Simulation summary

phonons alone in r²SCAN, at 300 K gives tetragonal Be<sub>2</sub>LaN<sub>2</sub> (I4/mcm) (spin-orbit: if heavy) a phonon-limited electrical resistivity at room temperature of 41.88 uOhm cm and an electron λ<sub>mfp</sub> (300 K, r2SCAN, any SOC correction applied) of 4.0 nm.

DFT (r2SCAN) predicts that perovskite-type NbRbO<sub>3</sub> (Amm2) has a magnetization M of 0.00 μB per atom.

DFT (r2SCAN) gives orthorhombic AlScMgO<sub>4</sub> (Imma) a formation enthalpy of -3.35 eV atom⁻¹.

As measured, WNiO4 (P2/c) has a highest zone-centre phonon of 892 cm⁻¹ (monoclinic wolframite, single crystal, 300 K, polarized Raman scattering). r²SCAN+U gives wolframite WNiO<sub>4</sub> (remark: without LO-TO splitting) a highest optical phonon frequency at Γ of 893 cm^-1.

r²SCAN+rVV10 gives a (01-11)-oriented surface of trigonal Sn<sub>5</sub>As<sub>2</sub>Te<sub>2</sub> (P-3m1) a surface energy per unit area of 0.45 J/m².

DFT (r2SCAN) gives tetragonal Ni<sub>5</sub>CoFe<sub>4</sub> (P4/m) a density of 8.67 g/cc, an energy above the convex hull of competing phases of 31 meV per atom, a cohesive energy per atom of 4.76 eV atom⁻¹ and a Fermi-level density of states of 0.43 per eV per atom.

phonons alone in r²SCAN, at 300 K gives hexagonal Ga<sub>2</sub>InNi<sub>3</sub> (P6/mmm) a r2SCAN electron mean free path at room temperature of 12.7 nm.

hybrid DFT (HSE06) gives CdAl2Te4 (Pmm2) a calculated electronic band gap of 1.35 eV.

DFT (r2SCAN) gives hexagonal TaTiN<sub>2</sub> (P6<sub>3</sub>/mmc) (remark: the magnetic order is undecided) a maximum magnetic moment on an individual atom of 0.28 μB, a μ<sub>0M</sub> of 0.13 T, a Fermi-level spin polarization magnitude of 5 % and a FM stabilisation energy against the most favourable competing order of 2.5 meV per magnetic atom.

DFT (r2SCAN) predicts that orthorhombic ZnMg<sub>2</sub>F<sub>6</sub> (Cmmm) has a G-modulus of 48 GPa and an E of 126 GPa.

DFT (r2SCAN) predicts that orthorhombic BeSrRb<sub>2</sub>I<sub>4</sub>Br<sub>2</sub> (Cmc2<sub>1</sub>) has a B<sub>0</sub> of 11 GPa.

r²SCAN+rVV10 gives orthorhombic InSbSeS<sub>2</sub> (Pnma) a density of 5.10 g/cc, an energy above the convex hull of competing phases of 8 meV per atom and a cohesive energy per atom of 3.37 eV atom⁻¹.

Experiment gives SnO2 (tetragonal, P42/mnm) a formation enthalpy of -580.7 kJ/mol (298 K). hybrid DFT (HSE06) predicts that scrutinyite-type SnO<sub>2</sub> has a formation enthalpy of -1.67 eV atom⁻¹.

PBE0 gives cubic TiAcLuRaO<sub>6</sub> (F-43m) an optical permittivity ε<sub>opt</sub> of 4.56, a wavenumber of the lowest optical phonon at the Γ point of -172 cm^-1 and a maximum phonon frequency ω<sub>max</sub> at Γ (with NAC) of 786 cm^-1.

r²SCAN+U predicts that Ba5AgV3O12 (P63/m) has a formation enthalpy of -2.84 eV atom⁻¹.

the Boltzmann equation for a metal (r²SCAN, scaled by Ziman's formula, with PBEsol's spin-orbit correction) predicts that K2Ba6Pt3 (P-3m1) (spin-orbit: if heavy) has an electrical resistivity due to phonon scattering at 77 K in the Ziman approximation, using r2SCAN with any correction for spin-orbit interaction of 6.17 uOhm cm.

DFT (r2SCAN) predicts that ZrNb5 (P4/mmm) has a calculated electronic band gap of 0.00 eV.

r²SCAN+rVV10 gives a (01-12)-oriented surface of rhombohedral SnNa<sub>2</sub>GeI<sub>3</sub>Br<sub>3</sub> (R3) a surface energy per unit area of 0.15 J/m².

HSE06+D3 gives SiAsTe (Pnna) a calculated electronic band gap of 1.63 eV.

r²SCAN+U gives monoclinic CuMgS<sub>2</sub>O<sub>8</sub> (P2<sub>1</sub>/c) a B<sub>0</sub> of 68 GPa.

DFT (r2SCAN) predicts that SrNb2O4 (Pbcm) has a κ<sub>lat</sub> along the a axis at room temperature from the phonon Boltzmann equation in r2SCAN of 28.88 W/m-K, a b-axis lattice thermal conductivity at room temperature from the Boltzmann transport equation with r2SCAN of 8.75 W/m-K, a lattice contribution to the c-axis thermal conductivity at room temperature from Boltzmann transport theory at the r2SCAN level of 25.36 W/m-K, a r2SCAN BTE mean free path Λ<sub>50</sub> at 50% thermal conductivity accumulation at room temperature of 35.0 nm, an isotope-pure κ<sub>ph</sub> at room temperature, averaged over directions (BTE, r2SCAN) of 21.36 W/m-K and a four-phonon contribution to the total scattering rate of heat-carrying phonons at room temperature (BTE, r2SCAN) of 2.7 %.

In the lab, Al2O3 (R-3c) shows a thermal conductivity of 0.3 W/(cm K), or 30 W/(m K) (corundum, in the basal plane, 298 K). DFT (r2SCAN) gives α-Al<sub>2</sub>O<sub>3</sub> (temperature: 300, grain: 20) a lattice thermal conductivity along the most conductive direction at room temperature (BTE, r2SCAN) of 38.73 W/m-K, an isotope-pure κ<sub>ph</sub> at room temperature, averaged over directions (BTE, r2SCAN) of 36.50 W/m-K, a four-phonon contribution to the total scattering rate of heat-carrying phonons at room temperature (BTE, r2SCAN) of 3.1 %, a r2SCAN BTE mean free path Λ<sub>50</sub> at 50% thermal conductivity accumulation at room temperature of 51.3 nm, a κ<sub>lat</sub> along the a axis at room temperature from the phonon Boltzmann equation in r2SCAN of 35.30 W/m-K and a b-axis lattice thermal conductivity at room temperature from the Boltzmann transport equation with r2SCAN of 35.30 W/m-K.

DFT (r2SCAN) predicts that a (001)-oriented surface of tetragonal Sn<sub>3</sub>In<sub>3</sub>Sb<sub>2</sub> (P-4m2) has a surface energy per unit area of 0.58 J/m².

r²SCAN+rVV10 predicts that monoclinic Nb<sub>2</sub>Ti (P2<sub>1</sub>/m) has an atomic volume of 17.6 Å³ per atom.